{"formula": "LaPdSn", "sg": "P-62m", "case": "(10-10) surface, 13.1 Å film", "xc": "HSE06", "density of states within about 0.2 eV of the Fermi level [states/eV per atom]": 0.404}
{"formula": "tetragonal lithium aluminate", "sg": "I4₁/amd, #141", "xc": "AM05", "computed widest gap near the Fermi level [eV]": 6.213, "computed gap between filled and empty levels [eV]": 6.213}
{"formula": "rhombohedral ReZnF₆", "sg": "R3̄, #148", "case": "(112̄0)-oriented surface, 7.8 Å film", "xc": "HISS", "electron affinity [eV]": 4.23}
{"formula": "tetragonal Ga₂Mn", "sg": "P4/mmm, #123", "xc": "r2SCAN", "density of states within about 0.4 eV of the Fermi level [states/eV per atom]": 0.417, "spin polarisation near the Fermi level [%]": -12.76, "largest spin moment on one atom [μB]": 2.512}
{"formula": "monoclinic La₆GeSe₅", "sg": "C2/m, #12", "xc": "PBEsol", "density of states within about 0.4 eV of the Fermi level [states/eV per atom]": 0.508, "shear modulus (Hill average) [GPa]": 37.93, "Young's modulus (Hill average) [GPa]": 97.05, "Poisson's ratio (Hill average)": 0.279, "longitudinal speed of sound in a polycrystal [km/s]": 4.368, "transverse speed of sound in a polycrystal [km/s]": 2.418}
{"formula": "triclinic Nb₂Cu₃O₈", "sg": "P1̄, #2", "xc": "LMBJ", "remark": "not the ground state", "largest spin moment on one atom [μB]": 0.803, "experiment": "ordered moment = 0.69 μB (triclinic, polar helicoidal magnetic phase, powder, for Cu, 1.6 K)"}
{"formula": "trigonal Al₂Ga₃InN₆", "sg": "P31m, #157", "case": "(101̄0)-oriented surface, 9.6 Å film", "xc": "MVS", "computed band gap [eV]": 2.69}
{"formula": "MnCo4Ge6", "sg": "I-42m", "xc": "PBEsol", "magnetic moment [μB per atom]": 0.41}
{"formula": "cubic SnRhZr₆", "sg": "Pm3̄, #200", "case": "platinum substitutional on rhodium (Pt(Rh)), 1 in 4", "xc": "HSE06", "remark": "doubtful: it includes the strain energy of another functional's geometry", "substitution energy [eV]": -1.12}
{"formula": "tetragonal HgAgLiBr₄", "sg": "I4̄, #82", "xc": "PET-OMat-S (machine-learned potential)", "elastic constant C44 [GPa]": 6.02, "highest zone-centre vibration of the computed cell [cm⁻¹]": 288.8, "energy of mixing from Li2HgBr4 and Ag2HgBr4 in the I-4 structure [meV/atom]": -0.202, "Poisson's ratio (Hill average)": 0.306, "longitudinal speed of sound in a polycrystal [km/s]": 1.815, "transverse speed of sound in a polycrystal [km/s]": 0.960}
{"formula": "BaRh3Zn2", "sg": "P6/mmm", "xc": "HSE06", "elastic constant C33 [GPa]": 207.2, "elastic constant C44 [GPa]": 53.95, "Poisson's ratio (Hill average)": 0.302, "longitudinal speed of sound in a polycrystal [km/s]": 4.536, "transverse speed of sound in a polycrystal [km/s]": 2.414, "elastic Debye temperature [K]": 305.5}
{"formula": "rhombohedral InAg₂AuCa₄", "sg": "R3̄m, #166", "case": "lanthanum substitutional on calcium (La(Ca)) (14-fold site), 1 in 16", "xc": "r2SCAN+SOC", "density of states within about 0.4 eV of the Fermi level [states/eV per atom]": 0.543}
{"formula": "W3VS7Se", "sg": "P3m1", "case": "neutral W vacancy (site 3 of 3), 36-atom cell", "xc": "rVV10", "density of states within about 0.4 eV of the Fermi level [states/eV per atom]": 0.321, "spin polarisation near the Fermi level [%]": -14.92, "net spin moment of the cell [μB]": 2.57, "largest spin moment on one atom [μB]": 0.778}
{"formula": "tetragonal Zn₃Cd₂Se₅", "sg": "I4̄m2, #119", "case": "gold substitutional on zinc (Au(Zn)) (site 1 of 2), 1 in 9", "xc": "r2SCAN", "lattice constant a [Å]": 4.161, "lattice constant c [Å]": 29.14, "mean distance from the doped site to its 4 nearest neighbours [Å]": 2.578, "change in volume per atom [%]": 0.757}
{"formula": "trigonal In₃SeF₇", "sg": "P3m1, #156", "xc": "PET-MAD-S 1.6+D3(BJ) (machine-learned potential)", "volume [Å³ per atom]": 20.8}
{"formula": "orthorhombic Ga₅CoIr₆", "sg": "Immm, #71", "xc": "MACE-MPA-0 (machine-learned potential)", "lowest optical phonon at the zone centre (negative if imaginary) [cm⁻¹]": 62.98}
{"formula": "tetragonal AlMg₃Sr₄", "sg": "P4/mmm, #123", "case": "(1 1 0)-oriented surface, 5.7 Å film", "xc": "r2SCAN+rVV10", "work function [eV]": 2.68}
{"formula": "tetragonal Al₄ZnAg₃Ba₂", "sg": "P4̄m2, #115", "case": "neutral silver-on-aluminum antisite defect (Ag(Al)) (site 1 of 3), 40-atom cell", "xc": "r2SCAN", "density of states within about 0.4 eV of the Fermi level [states/eV per atom]": 0.564}
{"formula": "rhombohedral Nb₃TiCN₃", "sg": "R3m, #160", "xc": "SevenNet-0 (machine-learned potential)", "shear modulus (Hill average) [GPa]": 87.17, "Young's modulus (Hill average) [GPa]": 237.2, "elastic constant C11 [GPa]": 412.8, "elastic constant C12 [GPa]": 223.0, "elastic constant C13 [GPa]": 238.3, "elastic constant C33 [GPa]": 340.5}
{"formula": "hexagonal AlNiYb", "sg": "P6̄2m, #189", "case": "(101̄0)-oriented surface, 5.7 Å film", "xc": "HSE06", "computed band gap [eV]": 0.00}
{"formula": "tetragonal Be₃CdTe₄", "sg": "I4̄2m, #121", "xc": "r2SCAN", "computed band gap [eV]": 2.41}
{"formula": "Hf4Ni4Bi3Sb", "sg": "Fmm2", "xc": "rVV10", "remark": "doubtful: the average over energy may be far from the value at the Fermi level itself, and can even change the other way", "density of states within about 0.4 eV of the Fermi level [states/eV per atom]": 0.635}
{"formula": "monoclinic Lu₄Te₂SeS", "sg": "P2/m, #10", "xc": "HSEsol", "volume [Å³ per atom]": 23.3}
{"formula": "Co8Pt3", "sg": "C2/m", "xc": "SOGGA", "density of states within about 0.4 eV of the Fermi level [states/eV per atom]": 1.137, "spin polarisation near the Fermi level [%]": -62.05, "largest spin moment on one atom [μB]": 1.774}
{"formula": "orthorhombic Zn₃HgTe₄", "sg": "Pmm2, #25", "case": "arsenic substitutional on tellurium (As(Te)) (next to 2 Hg and 2 Zn), 1 in 16", "xc": "PBEsol", "remark": "doubtful", "substitution energy [eV]": 0.84}
{"formula": "monoclinic PdBaO₃", "sg": "C2/m, #12", "case": "(1 0 0)-oriented surface, 19.5 Å film", "xc": "PBEsol", "ionization energy [eV]": 3.85}
{"formula": "Sr3Mg4La", "sg": "P4/mmm", "case": "Ca substituting for Sr (8-fold site), 1 in 12", "xc": "r2SCAN", "density of states within about 0.4 eV of the Fermi level [states/eV per atom]": 0.897}
{"formula": "rhombohedral HfCaN₂", "sg": "R3̄m, #166", "case": "(112̄0)-oriented surface, 11.4 Å film", "xc": "SCAN+rVV10", "ionization energy [eV]": 3.26}
{"formula": "RhMnSrGe₂", "case": "(100) film, about 8 Å thick", "xc": "r2SCAN", "magnetic moment [μB per atom]": 0.74}
{"formula": "CePdIn4", "sg": "Cmcm", "xc": "r2SCAN", "computed band gap [eV]": 0.00}
{"formula": "monoclinic NbZrNO₃", "sg": "P2₁, #4", "case": "(1 0 0)-oriented surface, 10.0 Å film", "xc": "r2SCAN", "surface energy [J/m²]": 1.36}
{"formula": "tetragonal TiSn₂O₄", "sg": "P4₂/mbc, #135", "case": "phosphorus substitutional on tin (P(Sn)), 1 in 8", "xc": "PBEsol", "remark": "doubtful: the cells may be in different spin or electronic states, so their differences needn't come from the stated change", "net spin moment of the cell [μB]": 0.499, "largest spin moment on one atom [μB]": 0.143}